First-principles data

Crystal; Symmetry; Case; Method; Remark; Result; expt.
Sr₃P₁₄; P2₁/c, #14; -; r2SCAN+rVV10; -; volume 23.1 Å³/atom; -
RaPtF6; R-3; -; DFT-r2SCAN; -; formation energy -2.66 eV/atom; -
Fr2SiF6; Fm-3m; -; HSE06, of the electrons alone, at long wavelengths; -; "birefringence 0.000; refractive index 1.400"; -
K₂MgCl₄; I4/mmm, #139; -; DD-r2SCANH; -; theoretical band gap 8.54 eV; -
Ac₂O₂Te; I4/mmm, #139; -; r2SCAN+rVV10; -; "density-of-states mass of the electrons 0.48 mₑ; electron mass in the lightest direction 0.34 mₑ; electron mass in the heaviest direction 1.17 mₑ; electrons' distance to the next band at their edge 0.40 eV; density-of-states mass of the holes 4.05 mₑ; hole mass in the lightest direction 0.44 mₑ"; -
CsScSn2O6; P-31m; -; DD-r2SCANH with spin-orbit coupling; -; excess of the least direct gap over the band gap by DD-r2SCANH 0.17 eV; -
lithium astatide; Fm3̄m, #225; temperature: 300; self-consistent phonons (a learned potential corrected by r2SCAN+rVV10, on DFT's structure as the potential relaxed it when warm); -; "lowest static frequency in the superlattice at 300 K by SCPH in a potential corrected to r2SCAN 21 cm⁻¹; static frequency of the softest mode that doubles the cell at 300 K by SCPH in a potential corrected to r2SCAN 34 cm⁻¹; static frequency of the lowest optical mode at Γ at 300 K by SCPH in a potential corrected to r2SCAN 132 cm⁻¹; static frequency of the lowest optical mode at Γ, if it's polar, at 300 K by SCPH in a potential corrected to r2SCAN 132 cm⁻¹; anharmonicity σ at 300 K by SCPH as relaxed by a learned potential corrected to r2SCAN+rVV10 0.46; vibrational free energy at 300 K by SCPH in a potential corrected to r2SCAN -63.1 meV per atom"; -
Th(CN₂)₂; I4/mcm, #140; -; r2SCAN+rVV10; -; volume 12.9 Å³/atom; -
SeOCl₂; Pmn2₁, #31; -; DFT-r2SCAN; -; "density 2.59 g/cm³; cohesive energy 2.53 eV/atom"; -
HfBe₂; P6₃/mmc, #194; -; DFT-r2SCAN; -; volume 13.1 Å³/atom; -
BaZrN2; P4/nmm; -; r2SCAN, of the electrons alone, at long wavelengths; -; "birefringence 0.052; refractive index 2.609"; -
La3Yb; I4/mmm; -; DFT-r2SCAN; -; formation energy 0.02 eV/atom; -
LaIr₂Ge₇; Cmmm, #65; -; DFT-r2SCAN; -; magnetic moment 0.00 μB/atom; -
Hf₅CSb₃; P6₃/mcm, #193; -; r2SCAN+rVV10; -; magnetic moment 0.00 μB/atom; -
europium ditelluride; P4/nmm, #129; -; r2SCAN+rVV10; the magnetic order is undecided; magnetic moment 2.15 μB/atom; -
Li2PdCu; Immm; -; DFT-r2SCAN; -; volume 13.1 Å³/atom; -
BaAl₂Te₄; I422, #97; -; r2SCAN+rVV10; -; electron effective mass 0.33 m_e; -
CdSiO3; R-3; -; a calculation of effective masses (r2SCAN on HSE06's structure, without spin-orbit coupling); -; "hole mass in the lightest direction 2.40 mₑ; hole mass in the heaviest direction 2.50 mₑ; holes' distance to the next band at their edge 0.45 eV; electrons' least distance to the next band, among the states near their edge 4.28 eV; holes' least distance to the next band, among the states near their edge 0.00 eV"; -
Zr₈P₇; Fm3̄m, #225; compare: mixture; DFT (LDA); -; "volume in LDA 18.40 Å³ per atom; formation energy in LDA -1.359 eV per atom"; -
HBO2; Pmn21; -; DFT-r2SCAN; -; formation energy -1.86 eV/atom; HBO2 (phase not stated): formation enthalpy -794.25 kJ/mol (298.15 K)
HfBeB; P6̄m2, #187; -; DFT-r2SCAN; -; resistivity at 300 K of a square wire 8 nm wide in r2SCAN 20.4 μΩ cm; -
YSc₃Ge₂C; I4mm, #107; -; DFT-r2SCAN; -; volume 19.9 Å³/atom; -
tetragonal lutetium pyrogermanate; -; compare: structure; DFT (LDA); -; "volume in LDA 12.14 Å³ per atom; formation energy in LDA -2.905 eV per atom"; volume 12.57 Å³/atom (diffraction)
rubidium triiodide; C2/m, #12; -; rev-vdW-DF2; -; "density 4.30 g/cm³; energy above competing phases 43 meV/atom"; -